- CoCu2 (P-3m1), +3% biaxial strain in the (0001) plane: DFT (PBEsol) net spin moment 0.5 μ_B/atom
- tantalum vanadium cobalt germanide (TaV3Co4Ge4) (P-1): hybrid DFT (HSE06) theoretical Eg 0.0 eV
- IrS2 (Pa-3): DFT (LDA) compression modulus 198 GPa
- Pb5ZnSe6 (C2/m): DFT (PBEsol) (remark: doubtful) hole conductivity effective mass (directional harmonic mean) 0.265 m_e
- vanadium telluride (V3Te4) (C2/m), shear strain of +3% between the [100] and [010] directions: DFT (r2SCAN) DOS near EF (about ±0.2 eV) 0.545 states/eV per atom, spin polarisation of the electronic states near the Fermi level 17.25 %, largest single-site spin moment (m_max) 2.229 Bohr magnetons
- ordered CoGe0.5Si0.5 (Pmma): DFT (r2SCAN) DOS near EF (about ±0.2 eV) 0.492 states/eV per atom, spin polarisation of the electronic states near the Fermi level -71.45 %, largest single-site spin moment (m_max) 0.950 Bohr magnetons
- HfVS3Te (P3m1), +3% biaxial strain in the (0001) plane: hybrid DFT (HSE06) theoretical Eg 0.0 eV
- SrLi2O2 (I41/amd): MACE-MPA-0 (machine-learned potential) Voigt–Reuss–Hill shear modulus 36.28 GPa, Young's modulus E in the Hill approximation 90.81 GPa, elastic stiffness c11 99.64 GPa, elastic stiffness c12 17.95 GPa, elastic stiffness c13 44.33 GPa, elastic stiffness c33 168.3 GPa
- K2CaCd2Te4 (C2/m): DFT (PBEsol) conduction-band effective mass 0.19 m_e
- Sr3SiH2 (Cmcm): PBEsol+D3(BJ) theoretical direct gap Eg,dir 0.300 eV
- rock-salt HgS (Fm-3m): DFT (LDA) formation energy per atom -0.2 eV atom⁻¹; vs experimental value: HgS (P3221): formation enthalpy -58.2 kJ/mol (298 K, tabulated standard enthalpy of formation)
- CrMn2Pt (Fm-3m), on the lattice of CrMn2Co: DFT (PBEsol) (remark: doubtful) net spin moment 1.2 μ_B/atom
- Bi2Au2Sn intermetallic (P3m1): MACE-MPA-0 (machine-learned potential) (remark: doubtful: it relaxed to a cell whose proportions differ from the given one's by over 8%) elastic stiffness c11 47.59 GPa, elastic stiffness c12 43.24 GPa, elastic stiffness c13 37.66 GPa, elastic stiffness c33 49.80 GPa, elastic stiffness c44 14.36 GPa
- AsOF (P21), initialized in the P1 phase: DFT (LDA) (remark: doubtful: it includes the strain energy of another functional's geometry) formation energy per atom -1.8 eV atom⁻¹
- C6H12N2S4 (P-1): HISS theoretical direct gap Eg,dir 1.627 eV
- CoNi3 intermetallic (Pmmn): DFT (PBEsol) DOS near EF (about ±0.2 eV) 1.284 states/eV per atom, spin polarisation of the electronic states near the Fermi level -75.74 %, largest single-site spin moment (m_max) 1.848 Bohr magnetons; vs experimental value: CoNi3 (Fm-3m): ordered moment 1.9 μB (for Co, neutron diffraction)
- Al4BP5 (I-4m2): B3LYP theoretical direct gap Eg,dir 2.451 eV
- RbIn2TiCl6 (R3), +0.75% biaxial strain in the (0001) plane: AM05 net spin moment 0.1 μ_B/atom
- niobium ruthenium iridium oxide (Nb2RuIrO8) (Imm2), +1.5% equibiaxial strain in (001): hybrid DFT (HSE06) net spin moment 0.1 μ_B/atom
- WMoS3Te, sheet, +1.6% biaxial strain in its plane: PET-OMAD-S+D3(BJ) (machine-learned potential) E(ε) − E(0) 7.095 meV atom⁻¹, average in-plane stress (tensile positive) 2.355 N/m
- NaK2NF6 (Fm-3m): DFT (LDA) mean atomic volume 12 Å³/atom
- CrPt4 (I4/m): optB88-vdW (remark: not the ground state) net spin moment 0.3 μ_B/atom
- cobalt nickel germanide (CoNi2Ge) (P4/mmm): r2SCAN+rVV10 (remark: doubtful) elastic stiffness c44 108.0 GPa, orbital part of the moment on the most strongly magnetic element 0.065 Bohr magnetons, Poisson's ratio from the Hill-averaged bulk and shear moduli 0.314, longitudinal sound velocity vl (polycrystalline) 5.835 km/s, transverse wave speed cT in a polycrystalline solid 3.038 km/s, elastic Debye temperature θD 451.8 K
- Li2AgIn intermetallic (F-43m): vdW-DF-cx compression modulus 51 GPa
- LuBaP2O8 (P-3m1), +2% (0001) biaxial strain, out-of-plane dimension fixed: DFT (PBEsol) theoretical Eg 0.0 eV
- lead tin magnesium telluride (PbSnMgTe3) (Imm2), +3% (100) biaxial strain, out-of-plane dimension fixed: SCAN0 theoretical Eg 1.2 eV
- CeIrAl4Ga2 intermetallic (P4/mmm), 3 GPa: PBEsol+SOC DOS near EF (about ±0.2 eV) 1.172 states/eV per atom
- TiSnPtS6 (R3), +2% biaxial strain in the (0001) plane: rev-vdW-DF2 (remark: doubtful: the gap is so narrow that the bands may be inverted) conduction-band effective mass 1.24 m_e
- C4H9N (P21/c), shear strain of +4.5% between the [100] and [010] directions: rev-vdW-DF2 (remark: doubtful: the cell may not be fully relaxed) theoretical direct gap Eg,dir 5.202 eV
- Si5P, sheet, on the lattice of As5P: hybrid DFT (HSE06) (remark: doubtful: this k-mesh is coarse for a metal) WF 4.4 eV
- ZrWCoSi2 (I-4m2), -1.5% biaxial strain in the (001) plane: rMS-RPBEl net spin moment 0.4 μ_B/atom
- manganese iron oxide (Mn7Fe2O6) (C2/m): hybrid DFT (HSE06) (remark: doubtful: the run may have ended in a false, metastable or unconverged electronic or spin state) DOS near EF (about ±0.4 eV) 0.136 states/eV per atom, spin polarisation of the electronic states near the Fermi level -37.77 %, largest single-site spin moment (m_max) 4.063 Bohr magnetons